Calculated properties

Crystal  Symmetry  System  Theory  Remark  Result  experimental value
Al3PAsSb  #20  at p = 3 GPa  r2SCAN meta-GGA  without LO-TO splitting  highest phonon wavenumber at q = 0 (without LO–TO splitting) 442 1/cm  -
BeZn3Te4  #215  +3% equibiaxial strain in (001), other strain components zero  r2SCAN meta-GGA  -  nearest-neighbor distance averaged over all atoms 2.596 Å; minimum first-shell coordination distance d_min of Be 2.541 Å; d_max from Be to its first coordination shell 2.541 Å  -
RbAgC2  #123  -  SevenNet-0 (machine-learned potential)  -  cell volume per atom 28.1 A^3/atom  -
SiGeS4  #88  -  MACE-MPA-0+D3(BJ) (machine-learned potential)  -  bulk modulus K 23 GPa  -
CuAsTe  #62  -  DFT (PBEsol)  -  cell volume per atom 24.2 A^3/atom  -
Ti2SiGe3  #156  -  optB86b-vdW  -  cell volume per atom 23.9 A^3/atom  -
AgCu2PTe4  I-42m  -  PET-MAD-S 1.6 (machine-learned potential)  -  cell volume per atom 27.0 A^3/atom  -
Mg6TiO8  Fm-3m  -  r²SCAN+D3(BJ)  -  cell volume per atom 9.8 A^3/atom  -
Ta2Se3  #11  -3% equibiaxial strain in (010)  r2SCAN meta-GGA  -  d_max from Se to its first coordination shell 2.911 Å; strain perpendicular to the (010) plane 2.264 %  -
In5NP2As2  R3m  -0.8% biaxial strain in the (0001) plane  MACE-MPA-0 (machine-learned potential)  -  min. optical phonon freq. at Γ (imag. as negative) 33.29 1/cm  -
L12 Pt3Ag  #221  ε_[001] = -0.8%, uniaxial  DFT (PBEsol)  without LO-TO splitting  highest phonon wavenumber at q = 0 (without LO–TO splitting) 207 1/cm  -
Al4PAs3  #115  -  r2SCAN meta-GGA  -  min. optical phonon freq. at Γ (imag. as negative) 90.27 1/cm; direction-averaged lattice contribution to the thermal conductivity at 300 K 59.97 W m⁻¹ K⁻¹; lattice thermal conductivity perpendicular to the c axis at 300 K 64.93 W m⁻¹ K⁻¹; c-axis component of the lattice thermal conductivity tensor at 300 K 50.06 W m⁻¹ K⁻¹; mean κ_lat of the monoisotopic crystal at T = 300 K 59.97 W m⁻¹ K⁻¹  -
Cu3Au-type VIr3  -  -  DFT-LDA  -  DOS near EF (about ±0.4 eV) 0.683 states/eV per atom  -
PtCuPS2  #36  -  PET-MAD-S 1.6 (machine-learned potential)  -  Voigt–Reuss–Hill shear modulus 38.37 GPa; VRH Young's modulus 103.3 GPa; ν_VRH 0.346; vL (polycrystal) 4.808 km/s; vt (polycrystal) 2.333 km/s; ΘD (elastic) 305.6 K  -
Al2AgCu5  #123  -  PET-OMat-S (machine-learned potential)  without LO-TO splitting  highest phonon wavenumber at q = 0 (without LO–TO splitting) 282 1/cm  -
Mn2IrGe  P4/mmm  -  r2SCAN meta-GGA  -  cell volume per atom 14.1 A^3/atom  -
Zr2Zn2GaGe  #187  -  HSE06 hybrid DFT  -  cell volume per atom 17.1 A^3/atom  -
CaNiOS  #36  -  DFT-LDA  -  DOS near EF (about ±0.4 eV) 0.886 states/eV per atom  -
Hg4Zn3Se2Te5  #160  +1.6% equibiaxial strain in (11-20)  DFT (PBEsol)  -  calculated band-gap energy 0.00 eV  -
V2Ru  #164  -  r2SCAN meta-GGA  -  phonon-limited in-plane resistivity ρab at 300 K 13.76 μΩ-cm; ρph(300 K) along c 11.46 μΩ-cm; dimensionless electron–phonon coupling λel-ph 0.291; mean free path le of conduction electrons at 300 K 11.34 nm  -
BaNi2As2  #139  in the unit cell of BaRu2As2  r2SCAN meta-GGA  -  DOS near EF (about ±0.2 eV) 0.730 states/eV per atom; polarization-averaged intraband plasma energy 4.447 eV; in-plane Drude plasma frequency 5.157 eV; Drude plasma energy ħω_p along the c axis 2.477 eV; ρ0λ averaged over transport directions 12.21 10⁻¹⁶ Ω m²; ρλ perpendicular to the c-axis 9.283 10⁻¹⁶ Ω m²  unstrained BaNi2As2 (I4/mmm): plasma energy 4.33 eV (single crystal, in the basal plane, 300 K, reflectance), plasma energy 4.67 eV (single crystal, in the basal plane, 300 K, reflectance)
Rb3KNa4S4  #107  -  MACE-MPA-0 (machine-learned potential)  -  Voigt–Reuss–Hill shear modulus 10.55 GPa; VRH Young's modulus 27.57 GPa; highest zone-center phonon frequency of the computed cell 221.8 1/cm; ΔH_mix relative to KNaS (P4/nmm) and RbNaS (P4/nmm) 2.326 meV atom⁻¹; ν_VRH 0.307; vL (polycrystal) 3.855 km/s  -
ZrAuAl2  #123  -  OFR2  -  calculated band-gap energy 0.00 eV  -
Sn3Se4  #55  in the unit cell of Pb3Se4  DFT (PBEsol)  without LO-TO splitting  highest phonon wavenumber at q = 0 (without LO–TO splitting) 191 1/cm  -